Task: estimate the WC result for Si2Te5 [C2/m, no. 12] (remark: doubtful: it relaxed to a cell whose proportions differ from the given one's by over 8%).
Answer: V/N 29.3 Å³ per atom

Q: What does DFT (PBEsol) give for WRuCoAl [Pmmm]?
A: The V/N is 13.4 Å³ per atom.

Task: estimate the DFT (PBEsol) result for Cs2InF5 [P4/mmm] (-0.75% biaxial strain in the (001) plane).
Answer: V/N 22.8 Å³ per atom

Q: What does DFT (PBEsol) give for Ti4AgAl5 intermetallic [P4/mmm, no. 123]?
A: The V/N is 15.8 Å³ per atom.

Q: What does DFT-LDA give for Sn3GeC10 [R3m]?
A: The V/N is 10.9 Å³ per atom.

Task: estimate the r2SCAN+rVV10+SOC result for RuCoAg2Al6 [P3m1] (-1.2% biaxial strain in the (10-10) plane).
Answer: V/N 15.5 Å³ per atom

Q: What does PET-OMAD-S (machine-learned potential) give for WNb2MoAs4 [Pmm2]?
A: The V/N is 16.4 Å³ per atom.

Task: estimate the DFT (PBEsol) result for the lithium tin lead oxide Li8SnPbO8 [Amm2, no. 38].
Answer: V/N 10.7 Å³ per atom

Q: What does r2SCAN meta-GGA give for GaPSi [R3m, no. 160]?
A: The V/N is 20.2 Å³ per atom.

Task: estimate the HSE06 hybrid DFT result for Rh ((110) in-plane biaxial strain of +1%).
Answer: V/N 13.7 Å³ per atom
In experiments on unstrained Rh (Fm-3m), the volume is 13.75 Å³/atom (diffraction).

Q: What does rev-vdW-DF2 give for ZrPtSe3Te [Cm] (at 1 GPa)?
A: The V/N is 24.4 Å³ per atom.

Task: estimate the DFT-LDA result for L12 Co3Pt.
Answer: V/N 11.4 Å³ per atom

Q: What does PET-OMat-S (machine-learned potential) give for VSe [P63/mmc] (+1% biaxial strain in the (0001) plane) (remark: not the ground state)?
A: The V/N is 18.2 Å³ per atom.
Experimentally, unstrained VSe (P63/mmc) has a volume of 16.59 Å³/atom (diffraction).

Q: What does rVV10 give for C6F8O4 [P-1, no. 2] (pressurized to 3 GPa)?
A: The V/N is 10.3 Å³ per atom.

Q: What does DFT (PBEsol) give for Nb5WCo4 intermetallic [P4/mmm, no. 123] (uniaxial [001] strain of +1.5%)?
A: The V/N is 14.4 Å³ per atom.

Task: estimate the rVV10 result for C12H8O4S4 [C2221, no. 20] ((001) in-plane biaxial strain of +2.4%).
Answer: V/N 11.2 Å³ per atom
In the lab, unstrained C12H8O4S4 (C2221) shows a volume of 11.22 Å³/atom (293 K, diffraction).

Task: estimate the HSEsol result for SrHfO3 [P63mc] (at 15 GPa).
Answer: V/N 13.3 Å³ per atom

Task: estimate the r2SCAN meta-GGA result for CuNi4Al5 intermetallic [P3m1, no. 156] (pressurized to 2 GPa).
Answer: V/N 12.5 Å³ per atom

Task: estimate the HSE06 hybrid DFT result for MgScIr4 intermetallic [F-43m, no. 216] (uniaxial [111] strain of -0.5%).
Answer: V/N 16.3 Å³ per atom

Q: What does MACE-MPA-0 (machine-learned potential) give for β-Li3O4Ta?
A: The V/N is 9.7 Å³ per atom.
As measured, Li3O4Ta (C2/c) has a volume of 9.43 Å³/atom (293 K, diffraction).

Task: estimate the DFT (PBEsol) result for the scandium bismuth selenide Sc4BiSe3 [Cmmm, no. 65].
Answer: V/N 21.2 Å³ per atom

Q: What does HSE06 hybrid DFT give for Heusler AlRu2Ti [Fm-3m, no. 225]?
A: The V/N is 13.7 Å³ per atom.

Q: What does r2SCAN meta-GGA give for the niobium chromium aluminum carbide Nb3CrAl2C2 [P3m1, no. 156]?
A: The V/N is 13.7 Å³ per atom.

Q: What does EAM (force field) give for Fe5Pt4Pd [Pmmm]?
A: The V/N is 12.9 Å³ per atom.

Q: What does rVV10 give for the uranium antimonide USb [P63/mmc, no. 194] (wurtzite-type initial configuration)?
A: The V/N is 39.5 Å³ per atom.
In experiments on USb (Fm-3m), the volume is 29.45 Å³/atom (diffraction).

Q: What does PET-OMat-S (machine-learned potential) give for W2MnPtNi2 intermetallic [P4mm, no. 99] ((100) in-plane biaxial strain of -1.6%)?
A: The V/N is 13.1 Å³ per atom.

Q: What does rVV10 give for C4H8N2O4 [C2/m, no. 12]?
A: The V/N is 9.3 Å³ per atom.
Experimentally, it has a volume of 9.35 Å³/atom (diffraction).

Task: estimate the DFT (PBEsol) result for MgCdSe2 [R-3m].
Answer: V/N 21.4 Å³ per atom

Task: estimate the DFT (PBEsol) result for Fe5Co2Pt2Ni intermetallic [P4mm, no. 99] ((100) in-plane biaxial strain of -2.4%).
Answer: V/N 11.7 Å³ per atom

Task: estimate the HSE06 hybrid DFT result for infinite-layer CuO2Sr [P4/mmm, no. 123] (uniaxial [001] strain of -1.5%).
Answer: V/N 13.0 Å³ per atom

Q: What does CHGNet 0.3.0 (machine-learned potential) give for Cu2Se [Pn-3m]?
A: The V/N is 24.8 Å³ per atom.
When Cu2Se (F-43m) is measured, the volume is 16.60 Å³/atom (diffraction).

Q: What does SevenNet-0 (machine-learned potential) give for SrBi2TiO6 [R3]?
A: The V/N is 15.4 Å³ per atom.